First-principles data

Ge₃N₈Si₃ (P-6, #174), (0001) biaxial strain, ε = +2% / HSE06@PBE / calculated lowest direct bandgap: 4.263 eV
holmium iron nickel silicide (HoFe₄Ni₅Si₄) (I4/mcm, #140) / PBE / lattice parameter a: 7.772 Å / lattice constant c: 11.44 Å
FeCo₆Pt₇ intermetallic (P4/mmm, #123), (001) biaxial strain, ε = -0.5% / PBE / density of states N(E) averaged over approximately E_F ± 0.4 eV: 1.115 states/eV per atom / spin polarization near the Fermi level: -58.86 % / maximum local spin moment: 2.970 μ_B / E_strain: 0.681 meV/atom / average of the two in-plane principal stresses (tension taken as positive): -1.684 GPa
manganese iron nickel boride (MnFe₂NiB₂) (Fmm2, #42) / PBEsol / calculated band gap: 0.0 eV
Ni₂AgSn intermetallic (Fm-3m, #225), (110) biaxial strain, ε = +2.4% / LDA / density of states N(E) averaged over approximately E_F ± 0.2 eV: 0.577 states/eV per atom / mean Fermi velocity ⟨v_F⟩: 6.021 10⁵ m/s
CNNbW (Pmm2, #25), (010) biaxial strain, ε = -3% / rev-vdW-DF2 / density of states N(E) averaged over approximately E_F ± 0.2 eV: 0.120 states/eV per atom / E_strain: 50.47 meV/atom / average of the two in-plane principal stresses (tension taken as positive): -25.60 GPa
GeO₄Si (I-4, #82), (110) biaxial strain, ε = -1.2% / r2SCAN / calculated band gap: 5.5 eV
paratellurite (O₂Te), (100) biaxial strain, ε = +3% / PBEsol / mean atomic volume: 15 Å³/atom; vs lab value: unstrained O2Te (P41212): volume = 14.70 Å³/atom (diffraction)
wolframite-type O₄ScTa, (100) biaxial strain, ε = -0.8% / PBEsol / distance from O to its farthest first-shell neighbor: 2.160 Å / ε_⊥ (normal to the (100) plane): 0.869 %
Heusler MnRu₂Si / PBEsol / mean atomic volume: 13 Å³/atom
rock-salt TiN (Fm-3m) / AM05 / mean atomic volume: 9 Å³/atom; vs lab value: volume = 9.49 Å³/atom (diffraction)
ClSc₃Si₂ (P-3m1, #164) / PET-OMAD-S (machine-learned potential) / elastic stiffness coefficient c44: 44.89 GPa
As₂Mg₄S (P3m1, #156), ordered, space group P3m1, 25% unlike pairs / PET-OMat-S (machine-learned potential) / maximum zone-centre phonon frequency ω_max of the modelled cell: 395.9 cm⁻¹ / total energy with respect to the P-6m2 configuration with 100% unlike-atom pairs: 98.09 meV/atom
zirconium titanium germanide (ZrTiGe₂) (R-3m, #166), uniaxial strain ε = -1.6% along [0001] / LDA / density of states N(E) averaged over approximately E_F ± 0.2 eV: 0.269 states/eV per atom
niobium lead carbide (NbPbC₂) (P-3m1, #164) / PET-OMAD-S (machine-learned potential) / mean atomic volume: 17 Å³/atom
strontium zirconium oxide (SrZrO₃) (Pm-3m, #221), keeping the SrTiO₃ lattice / GW (G0W0 from PBE) / calculated band gap: 5.2 eV
GeHfN₄Si (Cm, #8) / PET-OMAD-S (machine-learned potential) / enthalpy of formation: -0.8 eV atom⁻¹
In2Ga3Al3N8 (Pm) / mBJ / electron band mass: 0.28 m₀
MnFe₆Co intermetallic (P4/mmm, #123) / PBE / lattice parameter a: 5.673 Å / lattice constant c: 2.827 Å / volumetric mass density: 8.194 g/cm³ / mean NN distance: 2.450 Å / d_min(Co–first shell): 2.462 Å / distance from Co to its farthest first-shell neighbor: 2.462 Å
L12 FePd₃ / PBEsol / Debye temperature from elastic constants: 367.8 K
neodymium copper oxide (Nd₂CuO₄) (I4/mmm, #139), uniaxial strain ε = +1.5% along [001] / LDA / calculated band gap: 0.0 eV
Pb3Ge13 (P3m1), +1.5% shear strain between [1-100] and [0001] / LAK (remark: doubtful: it includes the strain energy of another functional's geometry) / E_strain: 0.546 meV/atom
GePt₂SiTi₂ (P-4m2, #115), uniaxial strain ε = -1.2% along [100] / HSE06 / calculated band gap: 1.6 eV
AsMn₂P (Pmc2₁, #26), (001) biaxial strain, ε = +0.75% / PBE / density of states N(E) averaged over approximately E_F ± 0.2 eV: 0.508 states/eV per atom / spin polarization near the Fermi level: -51.29 % / maximum local spin moment: 1.732 μ_B / E_strain: 1.094 meV/atom / average of the two in-plane principal stresses (tension taken as positive): 2.014 GPa